According to HSE, tantala in Pmmn has a calculated energy gap of 3.56 eV. In experiments on Ta2O5 (Amm2), the band gap is 4.0 eV (powder, diffuse reflectance).